DFT results

crystal  space group  case  expt.  method  remark  result
K2NaVO8  I-42m  -  -  optB88-vdW+U  -  calculated smallest direct gap 1.834 eV
hexagonal yttrium(III) nitride  P6$_{3}$/mmc  -  YN (Fm-3m): smallest direct gap = 1.45 eV (powder, optical absorption edge)  HSE  -  calculated smallest direct gap 2.009 eV
rhombohedral BaCaBiSbO$_{6}$  R3  -  -  SOGGA11-X  -  calculated smallest direct gap 5.924 eV
gamma-GaSe  R3m  +0.8% uniaxial strain along [1-100]  unstrained GaSe (R3m): band gap = 2.0 eV  HSE06+D3  -  calculated smallest direct gap 1.823 eV
tetragonal InGa$_{2}$Sb$_{3}$  I$\bar{4}$m2  -  -  HSE  -  calculated smallest direct gap 0.484 eV
cubic Zn$_{4}$SSe$_{3}$  P$\bar{4}$3m  at 6 gigapascals  -  mBJ  -  calculated smallest direct gap 3.207 eV
cubic Ag$_{3}$SO$_{4}$F  P$\bar{4}$3m  uniaxial strain ε = -3% along [110]  -  HSE  -  calculated smallest direct gap 3.713 eV; energy relative to the unstrained cell 0.910 meV/atom; uniaxial stress, positive in tension -0.701 GPa
tetragonal Cs$_{5}$AgCl$_{4}$  I4/mmm  -  -  HSE  -  calculated smallest direct gap 1.833 eV
Mg3BN3  P4/mmm  -1.5% biaxial strain in the (001) plane  -  HSE  -  calculated smallest direct gap 1.743 eV; energy relative to the unstrained cell 4.582 meV/atom; mean in-plane stress, positive in tension -4.743 GPa
trigonal InAl$_{5}$As$_{3}$P$_{3}$  P3m1  -1% (0001) biaxial strain  -  DD-r2SCANH  -  calculated smallest direct gap 2.360 eV
orthorhombic K$_{2}$Li$_{2}$ZrTe$_{4}$  C222  -  -  r2SCAN+D3(BJ)-ATM  -  calculated smallest direct gap 1.728 eV
monoclinic yttrium orthoniobate  P2/c  -  YNbO4 (C2/c): optical gap = 4.3 eV (luminescence excitation spectrum)  r²SCAN  -  calculated smallest direct gap 4.192 eV
Bi3AsSe3Te3  R3m  on the lattice of Bi3SbSe3Te3  -  optB86b-vdW  -  calculated smallest direct gap 0.428 eV
MgPtO3  Cmcm  -  -  GAM  -  calculated smallest direct gap 1.620 eV
tetragonal LaInOSe$_{2}$  P4/nmm  -  -  HSE  -  calculated smallest direct gap 1.862 eV
triclinic Y$_{2}$AlInI$_{8}$  P$\bar{1}$  -  -  GW (G₀W₀@r2SCAN)  -  calculated smallest direct gap 2.153 eV
monoclinic SrCuBiTe$_{3}$  P2$_{1}$/m  -  -  HSE  -  calculated smallest direct gap 1.386 eV
MgHfN2  I41/amd  -  -  WC  -  calculated smallest direct gap 0.790 eV
Mg4NbBiN6  Cm  -  -  B3LYP  -  calculated smallest direct gap 3.178 eV
Mg3HfTi2N6  C2/m  -  -  HSE  -  calculated smallest direct gap 2.438 eV
trigonal ZrSnSSe$_{3}$  P3m1  at 1.5 gigapascals  -  r²SCAN  -  calculated smallest direct gap 1.234 eV
cubic magnesium methanide  Fm$\bar{3}$m  +3% (001) biaxial strain  -  HSE  -  calculated smallest direct gap 1.850 eV; energy relative to the unstrained cell 20.88 meV/atom; mean in-plane stress, positive in tension 7.912 GPa
trigonal ZrSn$_{2}$O$_{6}$  P$\bar{3}$1m  -  -  DD-RSH-CAM  -  calculated smallest direct gap 6.313 eV
PbSiO4  I-4  -  -  mBJ  -  calculated smallest direct gap 3.994 eV
cubic InMgF$_{3}$  Pm$\bar{3}$m  -  -  HSE  -  calculated smallest direct gap 4.103 eV
orthorhombic stannous sulfide  Cmc2$_{1}$  at 1 gigapascals  SnS (orthorhombic layered Pmcn, Pnma) at ambient pressure: smallest direct gap = 1.29 eV (300 K, polarised photoluminescence)  PBE0  -  calculated smallest direct gap 2.059 eV
orthorhombic Ag$_{2}$CdSiS$_{2}$Se$_{2}$  Fmm2  -  -  HSE  -  calculated smallest direct gap 1.752 eV
trigonal LiTlO$_{2}$  P3m1  -  -  HSE  -  calculated smallest direct gap 2.259 eV
orthorhombic MgCdZn$_{2}$S$_{4}$  Amm2  -  -  GW (G₀W₀@r2SCAN)  -  calculated smallest direct gap 3.277 eV
orthorhombic In$_{2}$Ga$_{3}$P$_{2}$As$_{3}$  Imm2  +2% (001) biaxial strain  -  v2-sregTM  -  calculated smallest direct gap 0.543 eV
rhombohedral calcium zirconium hexafluoride  R$\bar{3}$  in the unit cell of CaTiF$_{6}$  -  LDA  doubtful: a control may not isolate what it is meant to, or may not be quite as described  calculated smallest direct gap 7.301 eV
Ga3AlN3Sb  Cm  -2.4% biaxial strain in the (001) plane  -  HSE  doubtful  calculated smallest direct gap 0.452 eV